Calculated properties

crystal & space group & system & experimental value & method & computed band gap E_g [eV] \\
\hline
ZnInGa & - & (001) thin film, approximately 12 Å thick, indexed in the ordered unit cell, with Al on the outermost Ga sites & - & r²SCAN & 0.00 \\
In4AlP4As & I-4m2 & (100) slab, 4.1 Å thin film & - & HSE03 & 2.06 \\
MgCd2Se3 & P-3m1 & (10-10) surface, 3.4 Å film & - & TASK & 1.81 \\
HfAgGe2 & P4/nmm & (100) slab, 3.8 Å thin film & - & GGA-PBEsol & 0.00 \\
Mg2HgZn2Se5 & I-4m2 & (100) slab, 6.2 Å thin film & - & HSE & 2.27 \\
SrPd4In6 & I-42m & (100) surface, 10.5 Å film & - & HSE & 0.00 \\
Hf5RhSb2 & I4/mcm & - & - & GGA-PBEsol & 0.00 \\
NbPtGe & P-6m2 & (11-20) slab, 10.8 Å thin film & bulk NbPtGe (Pnma): band gap 0 eV (metallic, no gap) & DFT-LDA & 0.00 \\